| formula | symmetry | system | measured | functional | remark | result |
|---|---|---|---|---|---|---|
| alpha-PbO2-type stannic oxide | Pbcn | +1% (010) biaxial strain | SnO2 (Pbcn): band gap = 3.74 eV (film, optical transmission) | HSE06@PBE | - | calculated band gap E$_{g}$ 2.84 eV |
| InScNP | P3m1 | - | - | GW (G0W0 from PBE) | - | calculated band gap E$_{g}$ 1.69 eV |
| Ca5As3H | P63/mcm | - | - | DFT (LDA) | doubtful: the gap is so narrow that the bands may be inverted | electron band mass 0.94 m0 |
| Ti$_{4}$C$_{3}$N | R$\bar{3}$m | - | - | CHGNet 0.3.0 (machine-learned potential) | - | mean atomic volume 10.0 A^3/atom |
| Al$_{4}$Ag | P$\bar{6}$m2 | - | - | revPBE | - | N(E) within ~0.2 eV of E$_{F}$ 0.365 states/eV per atom |
| OsNbNa$_{2}$O$_{6}$ | R$\bar{3}$ | - | - | DFT-PBEsol | - | formation energy -1.97 eV atom⁻¹ |
| ordered PbSe$_{0.5}$Te$_{0.5}$ | - | 2D sheet | - | PBE0@PBE | - | calculated band gap E$_{g}$ 1.83 eV |
| K2NiF4-type distrontium ruthenate | - | (001) plane strained biaxially by -2.25%, remaining dimensions unchanged | - | MACE-MPA-0 (machine-learned potential) | - | strain energy 13.77 meV atom⁻¹; ⟨σ$_{∥}$⟩ (tension positive) -7.662 GPa |
| AlYN$_{2}$ | R$\bar{3}$m | - | - | DFT-PBE | without LO-TO splitting | highest Γ-point phonon frequency 609 1/cm |
| SnZrPb$_{2}$O$_{6}$ | P4mm | - | - | DFT-PBEsol | without LO-TO splitting | highest Γ-point phonon frequency 720 1/cm |
| layered MoLiO$_{2}$ | R$\bar{3}$m | - | a = 2.866, c = 15.474 Å (neutron powder diffraction) | DFT-r2SCAN | - | a-axis length 2.773 Å; c lattice constant 16.06 Å; D$_{calc}$ 6.282 g/cc; mean nearest-neighbor separation 2.070 Å |
| Zn2PI | R3m | - | - | DFT-PBEsol | without LO-TO splitting | highest Γ-point phonon frequency 352 1/cm |
| Mo$_{2}$W$_{2}$Ta | I4/mmm | - | - | DFT (LDA) | - | formation energy -0.08 eV atom⁻¹ |
| TaZrSe$_{2}$Te$_{2}$ | P2/m | - | - | DFT-PBEsol | - | mean atomic volume 25.0 A^3/atom |
| TiRuSr$_{2}$O$_{6}$ | P4/mmm | +0.8% (001) biaxial strain | - | DFT (LDA) | doubtful | net magnetization 0.01 Bohr magnetons per atom |
| Cu$_{2}$ZnP$_{2}$ | I4/mmm | - | - | DFT-PBEsol | - | formation energy 0.06 eV atom⁻¹ |
| HfWTi3C5 | R3m | -1.5% biaxial strain in the (0001) plane, other dimensions held | - | PET-OMat-S (machine-learned potential) | - | strain energy 10.05 meV atom⁻¹; ⟨σ$_{∥}$⟩ (tension positive) -10.25 GPa |
| Sn$_{2}$CGe | P$\bar{4}$m2 | - | - | DFT-PBE | without LO-TO splitting | highest Γ-point phonon frequency 455 1/cm |
| WPbS$_{2}$Se$_{2}$ | P2/m | under uniaxial strain of -1.6% in the [001] direction | - | rev-vdW-DF2 | - | a-axis length 5.688 Å; unit cell dimension b 3.406 Å; c lattice constant 7.161 Å; D$_{calc}$ 7.394 g/cc; mean nearest-neighbor separation 2.521 Å; minimum first-shell distance around W 2.426 Å |
| MnFe2Co2 | Fmmm | -3% biaxial strain in the (001) plane, other dimensions held | - | DFT-PBE | - | net magnetization 1.69 Bohr magnetons per atom |
| Cs2AgBiF6 | Fm-3m | - | - | PBEsol+D3(BJ) | - | reciprocal of the direction-averaged inverse hole effective mass 0.762 m0 |
| ordered Ge$_{1.5}$Si$_{1.5}$N$_{4}$ | C2 | under uniaxial strain of +3.6% in the [100] direction | - | PET-OMat-S (machine-learned potential) | - | mean atomic volume 10.9 A^3/atom |
| ordered Si$_{0.5}$Ge$_{0.5}$ | Fm$\bar{3}$m | keeping the SiSn lattice | Si0.5Ge0.5 (alloy, amorphous): optical gap = 1.45 eV (film, hydrogenated a-Si,Ge:H, about 50 at.% Ge, glow discharge, Tauc plot) | DFT-r2SCAN | - | calculated band gap E$_{g}$ 0.00 eV |
| YPtAl | P-62m | - | - | DFT-PBEsol | - | calculated band gap E$_{g}$ 0.00 eV |